Computed values

According to GGA-PBE, CrMn₃N (space group P4/mmm) has a volume of 10.7 Å³ per atom.

At the r²SCAN level, Na2MgF4 (space group Fd-3m) shows a volume of 12.8 Å³ per atom.

At the r²SCAN+rVV10 level, Na₂Bi₂Sc₃F₁₇ (space group P1̄) (no spin) shows a volume of 14.7 Å³ per atom.

At the r²SCAN level, ScNbIn₂ (space group P4/mmm) shows a volume of 20.6 Å³ per atom.

According to GGA-PBE, TaMoS (space group P4/nmm) has a volume of 18.6 Å³ per atom.

According to r²SCAN, RuB (space group I4₁md) has a volume of 10.1 Å³ per atom.

At the GGA-PBE level, CuCrOCl₂ (space group C2/c) shows a volume of 17.6 Å³ per atom.

According to r²SCAN, KSrTiNbO₆ (space group Pmn2₁) has a volume of 12.5 Å³ per atom.

According to r²SCAN, BaCa6 (space group I4/mmm) has a volume of 46.4 Å³ per atom.

According to r²SCANh, Ra₂TiPoO₆ (space group Imm2) has a volume of 15.6 Å³ per atom.

At the r²SCAN+rVV10 level, Cd6RhCl3 (space group R-3c) shows a volume of 24.6 Å³ per atom.

According to r²SCAN, Sc₂Rh₅ZnB₂ (space group P4/mmm) has a volume of 13.8 Å³ per atom.

At the r²SCAN level, HfIrGa₂ (space group Cmcm) shows a volume of 16.4 Å³ per atom.

According to r²SCAN, SrCu₂ZnO₄ (space group P4/mmm) has a volume of 13.4 Å³ per atom.

According to r²SCAN+rVV10, Cs₈Co₂S₆Br₃ (space group P1) has a volume of 35.3 Å³ per atom.

According to r²SCAN+rVV10, Sr₂NBr (space group R3̄m) has a volume of 24.1 Å³ per atom. As measured, it has a volume of 24.37 Å³/atom (diffraction).

According to GGA-PBE, Hf4ZrTi (space group P-6m2) has a volume of 21.6 Å³ per atom.

According to r²SCAN, TiTcAl₂ (space group Fm3̄m) has a volume of 14.8 Å³ per atom.

According to r²SCAN+rVV10, TlMnCl₃ (space group Pnma) has a volume of 24.4 Å³ per atom.

According to r²SCAN, zinc-blende MgS has a volume of 22.7 Å³ per atom. Measurements on MgS (Fm-3m) find a volume of 17.61 Å³/atom (diffraction).

According to HSE06+D3, AuCOCl (space group Cmcm) has a volume of 21.4 Å³ per atom.

According to vdW-DF-cx, La₂TeI₂ (space group P3̄m1) has a volume of 37.8 Å³ per atom.

At the r²SCAN+rVV10 level, HfI₂Br₂ (space group P2/c) shows a volume of 36.5 Å³ per atom.

According to r²SCAN, CsSn (space group C2/c) has a volume of 49.4 Å³ per atom. In experiments on CsSn (I41/acd), the volume is 45.51 Å³/atom (295 K, diffraction).

According to r²SCAN, La2O2Te (space group I4/mmm) has a volume of 22.4 Å³ per atom. As measured, it has a volume of 22.13 Å³/atom (diffraction).

At the r²SCAN level, CrTe₂ (space group R3̄m) shows a volume of 27.5 Å³ per atom.

At the GGA-PBE level, LiSc₂Si₂ (space group P4/mbm) shows a volume of 18.1 Å³ per atom.

According to r²SCAN, LuMn2Si2C (space group P4/mmm) has a volume of 13.3 Å³ per atom.

At the r²SCAN level, Ba₂TiVS₆ (space group P3̄m1) shows a volume of 22.6 Å³ per atom.

According to rev-vdW-DF2, Ta3I4Cl3 (space group Pa-3) has a volume of 28.9 Å³ per atom.

At the r²SCAN+rVV10 level, NH4WCl4 (space group C2) shows a volume of 15.7 Å³ per atom.

According to r²SCAN+U, LiNi₂O₄ (space group Imma) has a volume of 9.2 Å³ per atom.